Calculated properties

Q: What does DFT (r2SCAN) give for the Li-Zn-Al compound Li₅Zn₂Al₂ (P3̄m1)?
A: The magnitude of CQ(Al) is 1.80 MHz and the max. NQR freq. (Al) is 0.539 MHz.

Task: estimate the DFT (r2SCAN) result for V6AuGa (C2/m).
Answer: average QTAIM atomic volume of V 12.6 Å³, average QTAIM atomic volume of Au 21.5 Å³ and average QTAIM atomic volume of Ga 15.2 Å³

Task: estimate the DFT (r2SCAN) result for SrNbO₃ (strontium niobium oxide) (P4/mbm).
Answer: L* 65, a* value 48, yellowness (b*) 75 and colour coordinate C* (CIELAB) 89

Q: What does DFT (r2SCAN) give for Li2O2 (P-6m2)?
A: The volume is 8.2 A^3/atom.
Measurements on Li2O2 (P63/mmc) find a volume of 8.47 Å³/atom (diffraction).